r²SCAN+rVV10 run on gallium titanium vanadium oxide GaTi2VO8 (space group Pmma) finished: formation energy = -2.84 eV per atom
r2SCAN run on intermetallic PrZr2Ir2 (space group I4/mmm) finished: shear modulus = 35 GPa, Young's modulus = 97 GPa
r²SCAN+U run on Mg3V2O5 (space group C2/m) finished: volume = 9.6 Å³ per atom
r2SCAN run on calcium hafnium titanium oxide Ca2HfTiO6 (space group P2_1/m), Vac_O^× center, μ_O at the O-rich limit finished: formation energy = 5.56 eV
r2SCAN run on Mg3Se2S (space group Immm) finished: electronic permittivity by r2SCAN = 5.47
r²SCAN+rVV10 run on SrAg2GeS4 (01-11) surface (space group P3_221) finished: surface energy = 0.58 J/m²
r2SCAN run on palladium copper boride Pd2CuB (space group Cmcm) finished: net magnetic moment = 0.00 μB per atom
BEEF-vdW run on tungsten nitride W31N48 (space group P-31m) finished: formation energy = -0.28 eV per atom
r2SCAN run on bismuth aluminum oxide BiAlO4 (space group P2/c) finished: net magnetic moment = 0.00 μB per atom
r2SCAN run on Li3Pd2H3 (space group I4/mmm), no spin finished: computed band gap = 0.00 eV
HSE06 run on potassium lanthanum arsenide K3LaAs2 (space group Ibam) finished: computed band gap = 1.36 eV
r²SCAN+rVV10 run on silver telluride (space group P2_12_12_1) finished: formation energy = -0.08 eV per atom [expt.: Ag2Te (P21/c): formation enthalpy -37.3 kJ/mol]